Calculated properties

r2SCAN gives rhombohedral ordered InP₀.₂₅As₀.₂₅Sb₀.₅ (R3m, rhombohedral) (under 2 GPa) a mean atomic volume of 30.0 Å^3/atom.
r2SCAN+D4 gives CuBiS2 (R-3m) a mean atomic volume of 26.8 Å^3/atom. When CuBiS2 (Pnma) is measured, the volume is 21.85 Å³/atom (diffraction).
LDA predicts that tetragonal La₂Zn₂PSbO₂ (P4mm, tetragonal) has a mean atomic volume of 18.7 Å^3/atom.
SevenNet-0 (machine-learned potential) predicts that tetragonal Y₄N₃ (I4/mmm, tetragonal) has a mean atomic volume of 17.3 Å^3/atom.